Computed values

## Co3Pt2Ni3 in P-4m2, (001) plane strained biaxially by +0.8%
rSCAN results
density of states within about 0.2 eV of the Fermi level: 0.746 states/eV per atom
spin polarisation near the Fermi level: -60.47 %
largest spin moment on one atom: 2.108 μB
energy relative to the unstrained cell: 1.065 meV/atom
mean in-plane stress, positive in tension: 1.981 GPa

## HfTaSiGe in Pmmm
rSCAN results
density of states within about 0.2 eV of the Fermi level: 0.388 states/eV per atom

## Ga3P2As in P-3m1
DFT (r2SCAN) results
volume: 17.5 Å³ per atom

## CuZr2 in C2/m, (010) plane strained biaxially by -2.4%
DFT (PBEsol) results
density of states within about 0.2 eV of the Fermi level: 1.012 states/eV per atom
energy relative to the unstrained cell: 11.30 meV/atom
mean in-plane stress, positive in tension: -3.971 GPa

## TiWN2 in P3m1
DFT (PBE) results
density of states within about 0.2 eV of the Fermi level: 0.218 states/eV per atom
mean Fermi velocity: 2.552 10⁵ m/s

## Fe2SnSi in P-6m2, on the lattice of Fe2SnGe
DFT (PBE) results
density of states within about 0.4 eV of the Fermi level: 0.785 states/eV per atom
spin polarisation near the Fermi level: -45.30 %
largest spin moment on one atom: 1.544 μB

## In4Ga3AlN8 in Pm, (001) plane strained biaxially by -1%
GFN1-xTB (tight binding) results
energy relative to the unstrained cell: 1.194 meV/atom
mean in-plane stress, positive in tension: -1.310 GPa

## ZrGe2SiO8 in Imm2, external pressure of 4 GPa
CHGNet 0.3.0 (machine-learned potential) results
volume: 10.0 Å³ per atom

## Re6IrPd in P-6m2
SevenNet-l3i5 (machine-learned potential) results
lowest optical phonon at the zone centre (negative if imaginary): 45.61 cm⁻¹

## ZnIn2SiO6 in R-3, (0001) plane strained biaxially by +1%
DFT (PBE) results
remark: doubtful
hole mass (harmonic mean over directions): 1.803 m_e

## TaNF in P3m1
PBE+D3(BJ) results
energy of formation: -1.36 eV per atom

## SnSi5 in Imm2, external pressure of 0.5 GPa
DFT (PBEsol) results
remark: doubtful: the gap is so narrow that the bands may be inverted
hole mass (harmonic mean over directions): 0.191 m_e

## rutile MgF2 in P42/mnm, -3.6% biaxial strain in the (001) plane
DFT (PBEsol) results
lattice constant a: 4.459 Å
lattice constant c: 3.135 Å
density: 3.320 g/cm³
mean distance to the nearest neighbour: 1.921 Å
shortest distance from Mg to its first shell of neighbours: 1.921 Å
longest distance from Mg to its first shell of neighbours: 1.994 Å
experiment: unstrained MgF2 (sellaite, P42/mnm): density 3.15 g/cm³ (given as specific gravity); unstrained MgF2 (tetragonal, P42/mnm): a = 4.621 Å

## BaCuF4 in Cmc21, -3% uniaxial strain along [001]
revPBE results
density of states within about 0.4 eV of the Fermi level: 0.322 states/eV per atom

## CoGaSn2 in Cmce
DFT (PBE) results
volume: 19.8 Å³ per atom

## LuNbP2I2 in Pm, +4.5% biaxial strain in the (100) plane
PBE+D3(BJ) results
lattice constant a: 6.068 Å
lattice constant b: 3.981 Å
lattice constant c: 7.000 Å
density: 5.731 g/cm³
mean distance to the nearest neighbour: 2.645 Å
shortest distance from I to its first shell of neighbours: 3.015 Å

## Cd2SeS in P-4m2
rev-vdW-DF2 results
bulk modulus: 51 GPa

## ZrFe2 in Fd-3m, same cell size and shape as ZrV2
DFT (r2SCAN) results
net moment: 1.26 μB per atom
experiment: ZrFe2 (Fd-3m): net moment 1.15 μB/atom (at 4.2 K, from the saturation magnetisation, on a single crystal)

## InAs in P63mc, same cell size and shape as InSb
PET-OMat-S+D3(BJ) (machine-learned potential) results
bulk modulus: 17 GPa
experiment: unstrained InAs (cubic, F-43m): bulk modulus 58 GPa

## Mn2Fe2Co in Cm, (001) plane strained biaxially by +1.2%
DFT (PBEsol) results
remark: doubtful
net moment: 0.33 μB per atom

## TiSiC2 in P3m1, (0001) plane strained biaxially by -2.4%
GLLB-SC results
remark: doubtful
mean electron mass: 0.46 electron masses

## Mg3Mn9O16 in C2
PBE+U results
net moment: 0.18 μB per atom

## CuZn3O4 in C2/m
SevenNet-l3i5 (machine-learned potential) results
lowest optical phonon at the zone centre (negative if imaginary): 24.11 cm⁻¹

## TiCo6Ge6 in P6/mmm
DFT (LDA) results
density of states within about 0.4 eV of the Fermi level: 0.809 states/eV per atom